Calculated properties

GdIrIn (space group #189) by r²SCAN (remark: the magnetic order is undecided) → maximum local moment m_max 7.08 Bohr magnetons, magnetisation μ0M 0.00 T, unsigned degree of spin polarisation at EF 0.00 %, min(E_non-FM) − EFM -4 meV per magnetic atom
Hg8Zn3MoTe12 (space group P1) by r²SCAN+rVV10 → maximum local moment m_max 2.49 Bohr magnetons, magnetisation μ0M 0.00 T, unsigned degree of spin polarisation at EF 0.00 %, min(E_non-FM) − EFM -11 meV per magnetic atom
Li8CrO6 (space group #185) by r²SCANh (remark: the magnetic order is undecided) → maximum local moment m_max 1.51 Bohr magnetons, magnetisation μ0M 0.00 T, min(E_non-FM) − EFM 0.0 meV per magnetic atom
Li2TiVO5 (space group #129) by r²SCAN+U (remark: the magnetic order is undecided) → maximum local moment m_max 0.70 Bohr magnetons, magnetisation μ0M 0.00 T, min(E_non-FM) − EFM 0.0 meV per magnetic atom
Fe3Pt7 (space group #12) by r²SCAN → maximum local moment m_max 3.44 Bohr magnetons, magnetisation μ0M 0.98 T, unsigned degree of spin polarisation at EF 27 %, min(E_non-FM) − EFM 55 meV per magnetic atom
CoMn2Ti2S8 (space group C2/m) by r²SCAN → maximum local moment m_max 3.50 Bohr magnetons, magnetisation μ0M 0.46 T, unsigned degree of spin polarisation at EF 100 %, min(E_non-FM) − EFM 11 meV per magnetic atom
Cu32Cd15PtO64 (space group #5) by r²SCAN+U (remark: the magnetic order is undecided) → maximum local moment m_max 0.55 Bohr magnetons, magnetisation μ0M 0.00 T, min(E_non-FM) − EFM -1 meV per magnetic atom
NpPd5Al2 (space group #139) by r²SCAN → maximum local moment m_max 3.63 Bohr magnetons, magnetisation μ0M 0.00 T, unsigned degree of spin polarisation at EF 0.00 %, min(E_non-FM) − EFM -6 meV per magnetic atom
CoTiO3 (space group #148) by r²SCAN+U → maximum local moment m_max 2.59 Bohr magnetons, magnetisation μ0M 0.00 T, min(E_non-FM) − EFM -3 meV per magnetic atom; vs experiment: ordered moment = 3.08 μB (for Co, at 1.5 K, by neutron diffraction, on a powder)
CaLa3Fe4O12 (space group #6) by r²SCAN → maximum local moment m_max 3.64 Bohr magnetons, magnetisation μ0M 0.00 T, unsigned degree of spin polarisation at EF 0.00 %, min(E_non-FM) − EFM -137 meV per magnetic atom
Er2FeIr3 (space group #194) by r²SCAN (remark: 4f moments left out) → maximum local moment m_max 3.07 Bohr magnetons, magnetisation μ0M 0.00 T, unsigned degree of spin polarisation at EF 0.00 %, min(E_non-FM) − EFM -65 meV per magnetic atom
Eu2Mo3O12 (space group #15) by r²SCAN (remark: the magnetic order is undecided) → maximum local moment m_max 5.96 Bohr magnetons, magnetisation μ0M 0.59 T, min(E_non-FM) − EFM 1 meV per magnetic atom